Computed values

Q: What does DFT (PBEsol) give for the chalcopyrite copper aluminum disulfide (1 1 0) surface (9.4 Å thick film)?
A: The electron affinity χ is 4.1 eV.

Task: estimate the DFT (PBE) result for a (001) film of NiSi (about 8 Å thick, with Ge for the outermost Si) (remark: doubtful).
Answer: density of states within about 0.2 eV of the Fermi energy 0.395 states/eV per atom

Q: What does r2SCAN meta-GGA give for the trigonal NbTaC (11-20) surface (P3m1, no. 156) (4.7 Å thick film)?
A: The E_surf is 3.4 J/m^2.

Q: What does DFT (PBE) give for Lu2Al2GeSi (Imm2)?
A: The calculated electronic band gap is 0.0 eV.

Q: What does HSE06@PBE give for the alpha-tin monosulfide (0 1 0) surface (6.0 Å thick film)?
A: The calculated minimum direct band gap is 1.498 eV.
When bulk SnS (orthorhombic puckered-layer (Pmcn), Pnma) is measured, the smallest direct gap is 1.28 eV (300 K, polarized reflection/transmission).

Task: estimate the r2SCAN meta-GGA result for the (11-20) surface of AuAlTe2 (P3m1) (6.6 Å film) (remark: doubtful: it includes the strain energy of another functional's geometry).
Answer: E_surf 0.1 J/m^2

Q: What does optB86b-vdW give for the (001) surface of Nb (Im-3m) (21.5 Å film)?
A: The WF is 3.8 eV.
Experimentally, it has a work function of 4.02 eV (bcc, single crystal, (001) face).

Task: estimate the RPBE result for neutral v_N (next to 2 Ga and 4 Sc) in monoclinic Al3GaSc4N8 (Pm, no. 6) (32 atoms per supercell, pure elements as reference) (remark: doubtful: it includes the strain energy of another functional's geometry).
Answer: formation energy 3.3 eV

Task: estimate the PBE+D3 result for the (110) surface of CdO (F-43m) (9.0 Å film).
Answer: ionization energy 5.7 eV

Task: estimate the DFT (PBE) result for neutral v_C (next to 6 Hf) in rhombohedral Hf2Al4C5 (R-3m, no. 166) (periodic cell with 33 atoms).
Answer: density of states within about 0.4 eV of the Fermi energy 0.165 states/eV per atom

Q: What does PET-OMat-S (machine-learned potential) give for neutral v_Zn in trigonal ordered Mg0.5Zn0.5O (P3m1, no. 156) (36 atoms per supercell, pure elements as reference)?
A: The formation energy is 5.6 eV.

Task: estimate the DFT-LDA result for the bismuth-I (0001) surface (19.2 Å thick film).
Answer: WF 4.4 eV
In the lab, Bi (R-3m) shows a work function of 4.22 eV (relatively uncertain, photoemission).

Task: estimate the MS2 result for a sheet of SnZnSSe (R3m) (1 layer) (remark: doubtful).
Answer: ionization energy 5.8 eV

Task: estimate the DFT (PBEsol) result for monoclinic AlGaIn2O6 (Cm, no. 8).
Answer: maximum zone-centre vibrational frequency of the computational cell 746.4 1/cm

Task: estimate the DFT (PBEsol) result for the orthorhombic GeSi2 (0 1 0) surface (Imma, no. 74) (film thickness: 5.8 Å, termination: H).
Answer: calculated minimum direct band gap 1.295 eV

Task: estimate the rev-vdW-DF2 result for an ultrathin sheet of monoclinic ZnMnBr4 (P2/m, no. 10) (2-layer).
Answer: ⟨dNN⟩ 2.648 Å, thickness between the outermost atoms 9.264 Å and mean layer spacing 6.235 Å